Calculations on AlBP2 (space group No. 156) (P = 10 GPa) with LC-ωPBE yield a calculated minimum direct band gap of 7.277 eV.
Measurements on AlLaO3 (R-3c) find a band gap of 5.6 eV (single crystal, optical measurement). With DFT (r2SCAN), we obtain for rhombohedral AlLaO3 a calculated minimum direct band gap of 4.442 eV.
With hybrid DFT (HSE06), we obtain for LiICl2 (space group No. 166) a calculated minimum direct band gap of 3.468 eV.
Calculations on La2GeMoO8 (space group No. 82) (biaxial ε∥ = +1.6%, (001) plane) with revM06 yield a calculated minimum direct band gap of 6.160 eV.
Calculations on VTl3O4 (space group No. 44) (+0.75% [100] uniaxial strain) with evGW@r²SCAN yield a calculated minimum direct band gap of 4.468 eV.
Calculations on NaCaLaBr6 (space group P3) (on the lattice of NaSrLaBr6) with hybrid DFT (HSE06) yield a calculated minimum direct band gap of 5.133 eV.
Calculations on LaNaGeO4 (space group No. 129) (lattice fixed to that of NaLaHfO4) with hybrid DFT (HSE06) yield a calculated minimum direct band gap of 2.527 eV.
With sX-LDA, we obtain for GaAl2B2As5 (space group R3m) a calculated minimum direct band gap of 0.693 eV.
Calculations on ordered Mg0.75Cd0.25O (space group No. 65) (P = 10 GPa) with DD-r²SCANH yield a calculated minimum direct band gap of 5.971 eV.
With hybrid DFT (HSE06), we obtain for BaSiS3 (space group No. 12) a calculated minimum direct band gap of 4.144 eV and a hole effective mass mh* harmonically averaged over directions of 1.445 m₀.
Calculations on AlBN2 (space group No. 115) (P = 5 GPa) with hybrid DFT (HSE06) yield a calculated minimum direct band gap of 4.422 eV.
Calculations on AlSBr (space group No. 12) with r²SCAN+rVV10 yield a calculated minimum direct band gap of 3.686 eV.
Calculations on GaAgZr (space group No. 216) with rMS-RPBEl (remark: doubtful: the gap is so narrow that the bands may be crossed or inverted) yield a calculated minimum direct band gap of 0.129 eV.
Calculations on CN (space group Pnnm) (+0.8% biaxial strain in the (010) plane) with hybrid DFT (HSE06) yield a calculated minimum direct band gap of 5.871 eV.
Calculations on GaIn3P3As (space group No. 25) with vdW-DF-C09 yield a calculated minimum direct band gap of 0.422 eV.
Calculations on ZnCuAgGeTe4 (space group No. 82) ((001)-plane biaxial strain: +1.5%, cell clamped out of plane) with hybrid DFT (HSE06) (remark: doubtful) yield a calculated minimum direct band gap of 0.360 eV.
Experimentally, PbF2 (Fm-3m) has a band gap of 5.0 eV (CaF2 type, approximate). Calculations on PbF2 (space group Fm-3m) with hybrid DFT (HSE06) yield a calculated minimum direct band gap of 5.877 eV.
With hybrid DFT (HSE06), we obtain for LiLa5S8 (space group No. 82) a calculated minimum direct band gap of 2.807 eV.
With RS-DDH, we obtain for CsS (space group No. 187) a calculated minimum direct band gap of 4.111 eV.
Calculations on 3R-MoS2 (space group No. 160) (-1.5% [11-20] uniaxial strain) with GFN1-xTB (tight binding) (remark: doubtful: it relaxed to a cell whose proportions differ from the given one's by over 8%) yield a calculated minimum direct band gap of 1.434 eV.
Calculations on Cu2HgSiSeS2Te (space group Cm) (-1% uniaxial strain along [100]) with hybrid DFT (HSE06) yield a calculated minimum direct band gap of 1.268 eV, a strain energy of 0.678 meV per atom and a uniaxial tensile stress (negative in compression) of -0.985 GPa.
Calculations on Si3H12GaN (space group No. 160) with DFT (r2SCAN) yield a calculated minimum direct band gap of 4.918 eV.
In the lab, MgSe (zincblende, F-43m) at ambient pressure shows a band gap of 4.0 eV. Calculations on rock-salt MgSe (P = 3 GPa) with PBE0 yield a calculated minimum direct band gap of 4.538 eV.
Calculations on Li2SiTeO6 (space group No. 146) with vdW-DF3-opt1 yield a calculated minimum direct band gap of 3.333 eV.
With BLYP, we obtain for CaSnO3 (space group Cmcm) (-2% uniaxial strain along [100]) a calculated minimum direct band gap of 2.892 eV.
Calculations on ZrPtSi (space group F-43m) with HSEsol yield a calculated minimum direct band gap of 2.481 eV.
With hybrid DFT (HSE06), we obtain for TiLa2CaO6 (space group No. 146) a calculated minimum direct band gap of 5.276 eV.
Calculations on ordered In0.8Al0.2N (space group No. 44) (+2.4% [010] uniaxial strain) with mBJ yield a calculated minimum direct band gap of 1.024 eV.
With hybrid DFT (HSE06), we obtain for ordered GaP0.6Sb0.4 (space group No. 160) a calculated minimum direct band gap of 0.398 eV.
Calculations on AlGa2As3 (space group No. 157) with hybrid DFT (HSE06) yield a calculated minimum direct band gap of 1.518 eV.
With DFT (PBEsol), we obtain for BiLi2NaBr6 (space group No. 148) a calculated minimum direct band gap of 3.454 eV.
Calculations on ZnHgCdMgTe4 (space group No. 6) with DSH yield a calculated minimum direct band gap of 1.858 eV.